ZrNBr in R-3m; r²SCAN+D3; net magnetization: 0.00 Bohr magnetons per atom
Hf$_{2}$IrGe in Pmc2$_{1}$; DFT (r2SCAN); minimum plasma frequency over all directions: 2.16 eV; intraband plasma frequency maximised over crystal directions: 3.70 eV; root-mean-square Fermi speed ⟨v_F²⟩^(1/2): 3.85 10⁵ m/s; resistivity–MFP product: 26.6 10⁻¹⁶ Ω m²; product of bulk resistivity and mean free path along the most favourable axis: 16.7 10⁻¹⁶ Ω m²; resistivity × electron MFP, worst axis: 39.1 10⁻¹⁶ Ω m²
KMgP in P4/nmm; r²SCANh; calculated band gap: 2.76 eV
NiPdF$_{4}$ in P-42$_{1}$m; DFT (r2SCAN); atomic volume: 12.5 Å³/atom
NbNI in Pmmn; the learned potential PET-MAD; energy of the lowest-lying other polymorph found by crystal structure prediction with respect to the given structure: 123 meV atom⁻¹
Cs$_{2}$HBr in Pmma; r²SCAN+rVV10; atomic volume: 33.8 Å³/atom
Ba$_{2}$AgSb in Fm-3m; HSEsol; net magnetization: 0.00 Bohr magnetons per atom
Mn$_{3}$Ni$_{2}$Al in Cmmm; DFT (r2SCAN); net magnetization: 2.17 Bohr magnetons per atom
CuAuI$_{4}$ in C2/c; hybrid DFT (HSE06); formation energy from the elements: -0.19 eV atom⁻¹
AuSbTe in C2/c; r²SCAN+rVV10; volumetric mass density: 9.09 g cm⁻³; decomposition energy (negative if stable): -38 meV atom⁻¹; atomization energy per atom: 3.16 eV atom⁻¹
MnTe in P-3m1; r²SCAN+rVV10; largest site-resolved magnetic moment: 4.26 μ_B; net magnetization: 0.00 T; E(lowest non-FM order) − E(FM): -243.7 meV per magnetic atom [lab value: MnTe (P63/mmc): ordered moment = 4.62 μB (single crystal, for Mn, 2 K, single-crystal neutron diffraction)]
KAg$_{3}$Se$_{2}$ in C2/m; hybrid DFT (HSE06); calculated band gap: 0.74 eV [lab value: band gap = 1.0 eV (powder, UV-vis spectroscopy)]
ThCoSi in Immm; DFT (PBE); formation energy from the elements: -0.63 eV atom⁻¹
CsInI2 in #38; r²SCAN with spin-orbit coupling; ΔE$_{valley}$ (VBM, r2SCAN): 138 meV
CsNaPtC$_{2}$ in P3m1; DFT (r2SCAN); calculated band gap: 0.82 eV
Zr2CN in R-3m; DFT (PBE); atomic volume: 12.6 Å³/atom